Computed values

zincblende SiGe (F-43m, #216) / GW (G0W0@PBE) / calculated smallest direct gap: 2.573 eV
omega-phase Ti / r2SCAN meta-GGA / volume: 17.0 Å³ per atom; vs experiment: Ti (P63/mmc): volume = 17.66 Å³/atom (diffraction)
zincblende TiC / DFT (PBEsol) / Poisson's ratio (Hill average): 0.408 / longitudinal speed of sound in a polycrystal: 7.525 km/s / transverse speed of sound in a polycrystal: 2.964 km/s / elastic Debye temperature: 426.9 K; vs experiment: TiC (Fm-3m): Poisson's ratio = 0.17 (sound velocity), longitudinal speed of sound = 10.12 km/s (ceramic, ultrasonic pulse-echo), transverse speed of sound = 6.1 km/s (ceramic, 96% dense, pulse-echo ultrasonic), Debye temperature = 940 K (from elastic constants)
CsCl-type RuSi, uniaxial strain ε = -0.75% along [110] / PET-OMAD-S (machine-learned potential) (remark: without LO-TO splitting) / highest zone-center phonon: 256 cm⁻¹
MoGeSi (P4/nmm, #129) / DFT (PBEsol) / formation energy: -0.42 eV per atom
NiCuAl$_{3}$ (P3m1, #156) / SevenNet-0 (machine-learned potential) / volume: 14.4 Å³ per atom
nickeline (NiAs) (P6$_{3}$/mmc, #194) / DFT (PBE) / density of states within about 0.2 eV of the Fermi level: 0.560 states/eV per atom
SrAlSiH (P3m1, #156), under biaxial strain of -2.25% in the (0001) plane, other dimensions fixed / GW (G0W0@PBE) / calculated band gap: 1.05 eV; vs experiment: unstrained SrAlSiH (P3m1): optical gap = 0.63 eV (at an unstated temperature, by optical absorption)